PET-MAD-S 1.6 (machine-learned potential) gives Sr2PbTi3O9 in P4/mmm (+0.5% biaxial strain in the (001) plane) an atomic volume of 12.1 Å³ per atom.

PET-OMAD-S (machine-learned potential) predicts that AuMg2Ni in P4/mmm, No. 123 (remark: doubtful: it relaxed to a cell whose proportions differ from the given one's by over 8%) has an atomic volume of 15.5 Å³ per atom.

r2SCAN0 predicts that Ge2SSe in Pmn21, No. 31 has a calculated smallest valence-to-conduction band gap at the same k-point of 2.602 eV. In the lab, Ge2SSe (alloy, Pnma) shows a smallest direct gap of 1.38 eV (polarised absorption and photoreflectance).

optB88-vdW gives ZrSe2 in P-3m1 an elastic stiffness constant C33 of 37.15 GPa, an elastic stiffness constant C44 of 10.20 GPa and a Voigt-Reuss-Hill Poisson ratio ν_VRH of 0.227.

PBE predicts that CdO7Si2Sn in C2, No. 5 (-1.5% equibiaxial strain in (001)) has a CBM effective mass of 0.36 m0.

PBEsol predicts that CMg2OSr in P3m1, No. 156 (-0.8% equibiaxial strain in (10-10)) has a lowest q = 0 optical phonon frequency ν_opt (minus sign if imaginary) of 129.9 cm⁻¹.

PET-OMat-S (machine-learned potential) predicts that N5Nb3V2 in Amm2, No. 38 (remark: without LO-TO splitting) has an ω_max(Γ) of 614 cm⁻¹.

SevenNet-0 (machine-learned potential) predicts that As2EuPdPt in P4/nmm, No. 129 (remark: without LO-TO splitting) has an ω_max(Γ) of 209 cm⁻¹.

MACE-MPA-0 (machine-learned potential) gives Hg4MgS5 in I-4m2, No. 119 (remark: without LO-TO splitting) an ω_max(Γ) of 308 cm⁻¹.

PBE gives AgMo3 in Pm-3n, No. 223 an atomic volume of 16.0 Å³ per atom.

PBEsol predicts that Cu2GaO4Y in P-3m1, No. 164 has a polycrystalline shear modulus in the Voigt-Reuss-Hill approximation of 35.15 GPa, a modulus of elasticity (Hill average) of 96.93 GPa, an elastic stiffness constant C11 of 166.2 GPa, an elastic stiffness constant C12 of 85.87 GPa and an elastic stiffness constant C13 of 103.5 GPa.

SCAN gives GeO4Sn in P63, No. 173 a calculated smallest valence-to-conduction band gap at the same k-point of 3.088 eV.

r2SCAN+rVV10 predicts that Ge4SSe2Te in Cm, No. 8 (remark: doubtful: it includes the strain energy of another functional's geometry) has a formation energy per atom of -0.14 eV atom⁻¹.

mBJ gives AuKLi2O2 in I4mm, No. 107 (under uniaxial strain of +1.5% in the [110] direction, other dimensions fixed) a calculated smallest valence-to-conduction band gap at the same k-point of 4.340 eV.

MACE-MPA-0 (machine-learned potential) predicts that hcp Ru (+3.38% shear, axes [0001] and [1-100]) has a lowest q = 0 optical phonon frequency ν_opt (minus sign if imaginary) of 170.2 cm⁻¹.

PBE+D3(BJ) predicts that Bi2Se in P-3m1, No. 164 has a lattice parameter a of 4.175 Å, a unit cell dimension c of 24.05 Å, a ρ_calc of 9.091 g cm⁻³, a mean NN distance of 3.019 Å, a minimum first-shell distance around Se of 2.937 Å and a longest Se–neighbour distance in the first coordination sphere of 3.233 Å.

PBEsol predicts that GaInSb2 in Cm, No. 8 (-2.4% equibiaxial strain in (100)) has an elastic strain energy of 12.19 meV per atom and a mean in-plane stress σ∥ (positive = tensile) of -2.631 GPa.

PBE predicts that GaIn5P6 in Pm, No. 6 (lattice fixed to that of In5GaAs6) has a mean NN distance of 2.611 Å and a ⟨dNN⟩ (P site, 4-fold coordination) of 2.650 Å.

PBE+D3(BJ) predicts that PtS2 in P-3m1, No. 164 (ε_[1-100] = +1.6%, uniaxial) has a lattice parameter a of 3.618 Å, a unit cell dimension c of 4.626 Å, a ρ_calc of 8.291 g cm⁻³, a mean NN distance of 2.393 Å, a minimum first-shell distance around Pt of 2.393 Å and a longest Pt–neighbour distance in the first coordination sphere of 2.405 Å. Measurements on unstrained PtS2 (Cd(OH)2 type, P-3m1) find a = 3.543, c = 5.039 Å (293 K, X-ray powder diffraction). Measurements on unstrained PtS2 (P-3m1) find a density of 7.66 g/cm³ (298 K).

RPBE gives Cd2SSe in P3m1 (P3m1 order with 33% unlike pairs) a calculated VBM–CBM gap of 0.78 eV.

GFN1-xTB (tight binding) predicts that Mo2SSe7W2 in P3m1, No. 156 (-0.8% equibiaxial strain in (0001)) (remark: doubtful) has a CBM effective mass of 1.19 m0.

PBEsol gives layered perovskite F4MnRb2 a calculated VBM–CBM gap of 2.17 eV.

PBE predicts that SrSi2 in P-3m1 has a DOS within ~0.2 eV of EF of 0.204 states/eV per atom, a polycrystalline shear modulus in the Voigt-Reuss-Hill approximation of 33.59 GPa, a modulus of elasticity (Hill average) of 83.71 GPa, an elastic stiffness constant C11 of 121.9 GPa, an elastic stiffness constant C12 of 44.77 GPa and an elastic stiffness constant C13 of 29.56 GPa.

PBE gives C4Si3Sn5 in Pm, No. 6 (lattice fixed to that of Ge5Si3C4) a DOS within ~0.4 eV of EF of 0.107 states/eV per atom.